Computed values

| Compound | Symmetry | Case | Functional | Remark | Result | experimental value |
|---|---|---|---|---|---|---|
| triclinic Cu2Pb3GeAs6 | P1 | - | DFT-HSE06 | - | D(E) averaged from about 0.4 eV below to about 0.4 eV above E_F 0.101 states/eV per atom; energy relative to the composition-weighted average of CuGe2As3 and CuPb2As3 in their Cc forms 11.30 meV atom⁻¹ | - |
| BaSrMnTeO6 | F-43m | - | MACE-MPA-0 (machine-learned potential) | not the ground state; doubtful: the cell and its end members may not have kept one structure | energy relative to the composition-weighted average of Ba2MnTeO6 and Sr2MnTeO6 in their Fm-3m forms 3.650 meV atom⁻¹ | - |
| monoclinic ordered Sn0.5Ge0.5Se0.5Te0.5 | P21/m | - | r2SCAN+rVV10 | - | atomic volume 28.2 Å3/atom | - |
| cubic copper(I) tetracyanoborate | P-43m | ε_biax = -1.2% in the (111) plane | DFT-HSE06 | - | computed E_g 4.83 eV | - |
| monoclinic Cu2AgC3N3S3 | Cm | - | DFT-r2SCAN | - | computed E_g 2.40 eV | - |
| monoclinic thionyl chloride | P21/m | at 4 GPa | HSE03 | - | computed E_g 3.77 eV | - |
| orthorhombic Ba4P2O | Cmce | ε_biax = -0.5% in the (001) plane | optB88-vdW | - | atomic volume 31.9 Å3/atom | - |
| rhombohedral magnesium oxide | R3m | - | DFT-PBEsol | - | computed E_g 3.42 eV | MgO (Fm-3m): band gap 7.8 eV |
| monoclinic Be2Ge2P3Bi | C2 | - | DFT-HSE06 | - | computed E_g 0.78 eV | - |
| Ag2GeS3 | Cmc21 | - | DFT-HSE06 | - | computed minimum direct band gap 1.854 eV | smallest direct gap 2.13 eV (powder, UV-vis diffuse reflectance) |
| hexagonal ordered In0.5Al0.5Ag3 | P-6m2 | - | MACE-MPA-0 (machine-learned potential) | - | elastic tensor component C44 23.76 GPa; Poisson's ratio (Hill) 0.362; v_L (polycrystal) 3.509 km s⁻¹; transverse acoustic velocity v_T in polycrystalline form 1.632 km s⁻¹; elastic-constant Debye temperature T_D 208.5 K | - |
| tetragonal Cs2SbOCl5 | I4mm | - | DSH | - | computed E_g 5.10 eV | - |
| ZnN6 | C2 | +3% uniaxial strain along [100] | HSE06+BSE | - | lowest direct exciton binding energy 2.278 eV; refractive index at 589 nm including excitonic effects 1.849 | - |
| trigonal InAuNiSn intermetallic | P3m1 | ε_biax = -0.75% in the (11-20) plane | r2SCAN+rVV10 | - | atomic volume 19.2 Å3/atom | - |
| trigonal SbAuNiSn | P3m1 | - | DFT-PBEsol | - | atomic volume 19.5 Å3/atom | - |
| orthorhombic yttrium nickel zinc silicide (Y2NiZnSi2) | Pmm2 | at 10 GPa | HSEsol | - | D(E) averaged from about 0.2 eV below to about 0.2 eV above E_F 0.368 states/eV per atom | - |